Calculations on rock-salt baria with r²SCAN yield a mean atomic volume of 21.8 Å^3/atom. With PET-MAD-S 1.6 (machine-learned potential), we obtain for ordered Zn0.75Cd0.25S0.5Te0.5 (No. 123) a mean atomic volume of 21.4 Å^3/atom. With r²SCAN, we obtain for Ge3P4 (No. 159) a mean atomic volume of 22.0 Å^3/atom. With EAM (force field), we obtain for CoCu3Al8 (No. 5) a mean atomic volume of 15.7 Å^3/atom. With SCAN, we obtain for VZr (No. 221) (remark: not the ground state; doubtful) a mean atomic volume of 19.3 Å^3/atom. Calculations on Zn4ZrP2Bi2 (No. 123) with GGA-PBEsol yield a mean atomic volume of 22.0 Å^3/atom. With GGA-PBE, we obtain for bcc indium metal (at a pressure of 1 GPa) a mean atomic volume of 27.0 Å^3/atom. When In (I4/mmm) at ambient pressure is measured, the volume is 26.02 Å³/atom (diffraction). Calculations on CoAl (C2/m) (+1% biaxial strain in the (010) plane) with PET-OMat-S (machine-learned potential) yield a mean atomic volume of 12.3 Å^3/atom. With DFT-LDA, we obtain for Nb2VN3 (No. 187) (at a pressure of 8 GPa) a mean atomic volume of 9.6 Å^3/atom. With MACE-MPA-0 (machine-learned potential), we obtain for Ca5Ga2As6 (Pbam) (at 0.5 GPa) a mean atomic volume of 24.2 Å^3/atom. In experiments on Ca5Ga2As6 (Pbam) at ambient pressure, the volume is 23.90 Å³/atom (diffraction). Calculations on Ba3WS6 (Fm-3m) (at 4.5 GPa) with GGA-PBE yield a mean atomic volume of 27.3 Å^3/atom. Calculations on CsTiBr3 (P63/mmc) (+3% uniaxial strain along [1-100]) with GGA-PBE yield a mean atomic volume of 33.8 Å^3/atom. Experimentally, unstrained CsTiBr3 (P63/mmc) has a volume of 32.27 Å³/atom (diffraction). With rigid-ion Morse (force field), we obtain for TiSiO4 (C2) (-1% biaxial strain in the (001) plane) a mean atomic volume of 19.3 Å^3/atom. With PBE+D4, we obtain for ordered In0.5Ga0.5O (No. 160) a mean atomic volume of 15.5 Å^3/atom. Calculations on spinel CdCr2O4 (Fd-3m) with PBE+U yield a mean atomic volume of 12.0 Å^3/atom. Experimentally, it has a volume of 11.34 Å³/atom (diffraction). Calculations on Pt5InAs (No. 123) (+1% (100) biaxial strain) with MACE-MPA-0 (machine-learned potential) yield a mean atomic volume of 16.8 Å^3/atom. Calculations on MgSb2O6 (P42/mnm) with MACE-MPA-0 (machine-learned potential) yield a mean atomic volume of 11.5 Å^3/atom. In the lab, it shows a volume of 10.97 Å³/atom (diffraction). Calculations on Zn2InAl3O8 (R-3m) (at 12 GPa) with GGA-PBE yield a mean atomic volume of 10.0 Å^3/atom. With rVV10, we obtain for ordered W0.5Mo0.5Se2 (No. 187) a mean atomic volume of 21.4 Å^3/atom. Calculations on W3ReO12 (No. 123) with LAK yield a mean atomic volume of 13.8 Å^3/atom. With MACE-MPA-0 (machine-learned potential), we obtain for ordered SrTi0.5Zr0.5S3 (No. 123) a mean atomic volume of 23.7 Å^3/atom. Calculations on ordered Hf0.25Zr0.75N (No. 12) with GGA-PBE yield a mean atomic volume of 12.0 Å^3/atom. Calculations on pyrochlore Y2Mn2O7 with SevenNet-l3i5 (machine-learned potential) yield a mean atomic volume of 11.6 Å^3/atom. As measured, it has a volume of 11.06 Å³/atom (298 K, diffraction). Calculations on brizziite (sodium metaantimonate) with r²SCAN yield a mean atomic volume of 12.9 Å^3/atom. In the lab, it shows a volume of 12.92 Å³/atom (diffraction). With GGA-PBE, we obtain for LaCoP (No. 198) a mean atomic volume of 18.8 Å^3/atom. Calculations on polar orthorhombic zirconium(IV) oxide (uniaxial strain ε = +1.2% along [100]) with r²SCAN yield a mean atomic volume of 11.5 Å^3/atom. As measured, unstrained ZrO2 (Pca21) has a volume of 11.28 Å³/atom (diffraction). With rVV10, we obtain for CuSn2ZnO4 (No. 99) (at a pressure of 2 GPa) a mean atomic volume of 14.6 Å^3/atom. Calculations on Si8Ge7C (No. 216) with PET-MAD-S 1.6 (machine-learned potential) yield a mean atomic volume of 19.7 Å^3/atom. Calculations on ordered Sn0.2Ge0.8 (No. 119) with SevenNet-l3i5 (machine-learned potential) yield a mean atomic volume of 25.8 Å^3/atom. Calculations on half-Heusler yttrium platinum bismuth with r²SCAN yield a mean atomic volume of 25.1 Å^3/atom. Calculations on MnNiSi (No. 62) with MACE-MPA-0 (machine-learned potential) yield a mean atomic volume of 12.0 Å^3/atom. Calculations on ordered PbZr0.5Ti0.5O3 (No. 160) with r²SCAN yield a mean atomic volume of 13.5 Å^3/atom.